First-principles data

At the DFT (r2SCAN) level, rhombohedral Cd4Hg3S6Se (space group R3m) (at 2 GPa) (remark: without LO-TO splitting) shows a top zone-centre optical mode of 304 cm⁻¹. According to PET-OMAD-S (machine-learned potential), tetragonal Cd2HgSe4Zn (space group P-4m2) (remark: without LO-TO splitting) has a top zone-centre optical mode of 203 cm⁻¹. According to DFT (PBEsol), cubic AsLa4 (space group Pm-3m) (remark: without LO-TO splitting) has a top zone-centre optical mode of 214 cm⁻¹. At the DFT (PBEsol) level, monoclinic strontium metavanadate (space group C2/m) (at 6 GPa) (remark: without LO-TO splitting) shows a top zone-centre optical mode of 911 cm⁻¹. According to DFT (r2SCAN), rhombohedral barium silicofluoride (space group R-3m) (remark: without LO-TO splitting) has a top zone-centre optical mode of 716 cm⁻¹. As measured, unstrained SiS2 (bulk chain structure of edge-sharing tetrahedra, Ibam) has a highest zone-centre phonon of 630 cm⁻¹ (Raman). At the DFT (r2SCAN) level, tetragonal silicon(IV) sulfide (space group I-42d) (+0.5% uniaxial strain along [100]) (remark: without LO-TO splitting) shows a top zone-centre optical mode of 546 cm⁻¹. Experimentally, unstrained AgCNO (P21/m) has a highest zone-centre phonon of 2152 cm⁻¹ (powder, FT-IR absorption). According to HSE06+D3, monoclinic AgCNO (space group P21/m) (+2% biaxial strain in the (001) plane) (remark: without LO-TO splitting) has a top zone-centre optical mode of 2297 cm⁻¹. According to rVV10, trigonal S4Se4Sn3Ta (space group P3m1) (remark: without LO-TO splitting) has a top zone-centre optical mode of 343 cm⁻¹. At the DFT (r2SCAN) level, trigonal AlGaIn6N8 (space group P3m1) (remark: without LO-TO splitting) shows a top zone-centre optical mode of 773 cm⁻¹. At the DFT (PBEsol) level, orthorhombic GePbSi4 (space group Imm2) (remark: without LO-TO splitting) shows a top zone-centre optical mode of 451 cm⁻¹. At the DFT (r2SCAN) level, tetragonal HgO4Zn3 (space group P-4m2) (remark: without LO-TO splitting) shows a top zone-centre optical mode of 528 cm⁻¹. According to DFT (PBEsol), monoclinic AuSc5 (space group C2/m) (remark: without LO-TO splitting) has a top zone-centre optical mode of 231 cm⁻¹. At the DFT (PBEsol) level, monoclinic Cu4GeS6Sn (space group Cm) (remark: without LO-TO splitting) shows a top zone-centre optical mode of 369 cm⁻¹. According to PET-OMat-S (machine-learned potential), tetragonal BaSbZn2 (space group P4mm) (remark: without LO-TO splitting) has a top zone-centre optical mode of 137 cm⁻¹. According to DFT (PBEsol), orthorhombic CdPSbSr2 (space group Cmc21) (remark: without LO-TO splitting) has a top zone-centre optical mode of 236 cm⁻¹. At the SevenNet-l3i5 (machine-learned potential) level, cubic LiLuNiSn (space group F-43m) (+2% biaxial strain in the (001) plane) (remark: without LO-TO splitting) shows a top zone-centre optical mode of 356 cm⁻¹. According to DFT (PBEsol), trigonal Al2LuSi2 (space group P-3m1) (+0.8% biaxial strain in the (0001) plane) (remark: without LO-TO splitting) has a top zone-centre optical mode of 375 cm⁻¹. At the DFT (r2SCAN) level, rhombohedral S4Te3Zn7 (space group R3m) (remark: without LO-TO splitting) shows a top zone-centre optical mode of 330 cm⁻¹. According to hybrid DFT (HSE06), orthorhombic Pt2W (space group Immm) (+2% biaxial strain in the (001) plane) (remark: without LO-TO splitting) has a top zone-centre optical mode of 194 cm⁻¹. At the DFT (PBEsol) level, hexagonal NbP4Ta2W (space group P-6m2) (remark: without LO-TO splitting) shows a top zone-centre optical mode of 434 cm⁻¹. At the DFT (r2SCAN) level, monoclinic CaGaH5 (space group P21) (remark: without LO-TO splitting) shows a top zone-centre optical mode of 1972 cm⁻¹. According to DFT (PBEsol), tetragonal AlLi2LuO4 (space group I-42m) (remark: without LO-TO splitting) has a top zone-centre optical mode of 706 cm⁻¹. At the DFT (PBEsol) level, rhombohedral HgIn4SSb4 (space group R3m) (+2% uniaxial strain along [1-100], other dimensions held) (remark: without LO-TO splitting) shows a top zone-centre optical mode of 288 cm⁻¹. According to DFT (r2SCAN), monoclinic Ge2Ru (space group C2/m) (remark: without LO-TO splitting) has a top zone-centre optical mode of 331 cm⁻¹. At the DFT (PBEsol) level, Cs2SrMgBi2 (space group P-4m2) (remark: without LO-TO splitting) shows a top zone-centre optical mode of 176 cm⁻¹. At the DFT (PBEsol) level, ZnHfN2 (space group I-42d) (+0.8% biaxial strain in the (001) plane) (remark: without LO-TO splitting) shows a top zone-centre optical mode of 735 cm⁻¹. At the DFT (r2SCAN) level, tetragonal AgBa2CuF2Te2 (space group P-4m2) (at 1 GPa) (remark: without LO-TO splitting) shows a top zone-centre optical mode of 250 cm⁻¹. According to DFT (PBEsol), monoclinic CoHgMg2Zn2 (space group C2/m) (remark: without LO-TO splitting) has a top zone-centre optical mode of 289 cm⁻¹. At the DFT (PBEsol) level, orthorhombic Au2GeTe3 (space group Imm2) (remark: without LO-TO splitting) shows a top zone-centre optical mode of 204 cm⁻¹. According to DFT (PBEsol), trigonal Ag2Co3Cu3 (space group P3m1) (remark: without LO-TO splitting) has a top zone-centre optical mode of 307 cm⁻¹. At the r2SCAN+D3(BJ)-ATM level, cubic O3RaSn (space group Pm-3m) (remark: without LO-TO splitting) shows a top zone-centre optical mode of 566 cm⁻¹. According to PET-OMat-S (machine-learned potential), tetragonal AgAu3Sc2 (space group P4mm) (remark: without LO-TO splitting) has a top zone-centre optical mode of 227 cm⁻¹.